orthorhombic ordered In0.75Al0.25As in Amm2 by HSE -> theoretical smallest direct gap 0.879 eV
AgAlS2 in P3m1 by HSE -> theoretical band gap 2.86 eV [experimental value: AgAlS2 (chalcopyrite, I-42d): band gap 3.13 eV]
tetragonal ZrPt6Al in P4/mmm by GGA-PBEsol (remark: without LO-TO splitting) -> highest zone-center phonon 252 cm-1
tetragonal Ti2As in P4/nmm by DFT-LDA -> formation energy -0.97 eV/atom
cubic PdAl2 in Fm-3m, biaxially strained by +3.6% in the (001) plane by HSE -> theoretical band gap 0.00 eV
tetragonal CoNi2In3 in P4/mmm by PBEsol+SOC -> density of states within about 0.2 eV of the Fermi level 0.599 states/eV per atom, largest spin moment on one atom 0.662 μB, largest orbital moment on one atom, in size 0.050 μB
hexagonal TaWS4 in P-6m2 by DFT-LDA -> density of states within about 0.2 eV of the Fermi level 0.396 states/eV per atom
Y2NBi in P4/nmm by HSE -> volume 23.2 Å³/atom
rhombohedral Sr3Sc4O9 in R3 by SOGGA -> theoretical smallest direct gap 3.504 eV
orthorhombic Fe3Ni3Zn2C2 in Fmmm by DFT-LDA -> density of states within about 0.4 eV of the Fermi level 0.839 states/eV per atom, spin polarisation near the Fermi level -30.58 %, largest spin moment on one atom 1.412 μB
Rb2PtF4Cl2 in I4/mmm by r2SCAN-L (remark: doubtful) -> hole mass (harmonic mean over directions) 2.296 m_e
TiRu4Zn2Ge in P4/mmm by GGA-PBEsol -> density of states within about 0.2 eV of the Fermi level 0.921 states/eV per atom, shear modulus (Hill average) 100.2 GPa, Young's modulus (Hill average) 262.3 GPa, elastic constant C11 378.8 GPa, elastic constant C12 127.2 GPa, elastic constant C13 181.9 GPa
rhombohedral In3GaAlSb5 in R3m, +3% [0001]/[1-100] shear strain by PET-OMAD-S (machine-learned potential) -> lowest optical phonon at the zone centre (negative if imaginary) 25.75 cm⁻¹
MnIn in P6/mmm, -1% uniaxial strain along [11-20] by r²SCAN -> magnetic moment 1.83 μB/atom
TaNb2Au6Ga3 in Cmmm by MACE-MPA-0 (machine-learned potential) -> formation energy -0.13 eV/atom
trigonal SrPbF6 in P312 by GGA-PBEsol -> volume 18.4 Å³/atom [experimental value: SrPbF6 (P42/mmc): volume 15.20 Å³/atom (diffraction)]
cubic ScTiRuFe in F-43m, same cell size and shape as ScZrRuFe by GGA-PBEsol -> magnetic moment 0.09 μB/atom
monoclinic CdHg4Se3Te2 in Cm by r²SCAN -> lattice constant a 14.87 Å, lattice constant b 4.495 Å, lattice constant c 10.96 Å, density 7.361 g/cm³, mean distance to the nearest neighbour 2.700 Å, β of the conventional cell 119.9 °
trigonal ordered ZnS0.8Te0.2 in P3m1, uniaxial strain ε = -2% along [1-100] by HSE -> mean transverse strain 0.563 %
rhombohedral Au2SiSb in R-3m by GGA-PBEsol -> volume 19.7 Å³/atom
monoclinic Sn2Nb2O7 in C2/m by r²SCAN -> lattice constant a 8.042 Å, lattice constant b 7.209 Å, lattice constant c 5.434 Å, density 5.655 g/cm³, mean distance to the nearest neighbour 1.927 Å, β of the conventional cell 93.94 °
cubic Sr2LuPO6 in Fm-3m by WC (remark: doubtful: it includes the strain energy of another functional's geometry) -> formation energy -2.92 eV/atom
RuCu2Ag in F-43m by GGA-PBEsol (remark: doubtful: the cell is unstable against strain in DFT) -> elastic constant C11 155.0 GPa, elastic constant C12 179.8 GPa, elastic constant C44 78.51 GPa
BaInGeH in P3m1 by HSE -> lattice constant a 4.545 Å, lattice constant c 5.344 Å, density 5.658 g/cm³, mean distance to the nearest neighbour 2.317 Å [experimental value: a = 4.535, c = 5.279 Å (powder neutron diffraction)]
rhombohedral Ga2O3 in R-3, at 9 GPa by rMS-RPBEl -> theoretical band gap 3.24 eV [experimental value: Ga2O3 (γ, defect spinel) at ambient pressure: band gap 5.0 eV]
cubic Li6NO5I in F-43m by vdW-DF2 (remark: doubtful) -> hole mass (harmonic mean over directions) 3.128 m_e
orthorhombic TiMoGe in Pmm2 by rSCAN (remark: doubtful: it includes the strain energy of another functional's geometry) -> formation energy -0.45 eV/atom
BaIn2O2 in I41/amd, on the lattice of BaAu2O2 by GGA-PBEsol (remark: without LO-TO splitting) -> highest zone-center phonon 473 cm-1
cubic ZrIn6 in Fm-3m by rMS-RPBEl -> formation energy -0.14 eV/atom
rhombohedral GaIn4As3P2 in R3m, at 3 GPa by PBE0 -> volume 25.1 Å³/atom
SrCo2Al9 in P6/mmm by GGA-PBEsol -> elastic constant C33 161.2 GPa, elastic constant C44 74.03 GPa, Poisson's ratio (Hill average) 0.216, longitudinal speed of sound in a polycrystal 6.908 km/s, transverse speed of sound in a polycrystal 4.159 km/s, elastic Debye temperature 530.1 K [experimental value: Debye temperature 436 K (calorimetric, relaxation calorimetry)]
hexagonal TiCuZn in P63/mmc by GGA-PBEsol -> volume 13.7 Å³/atom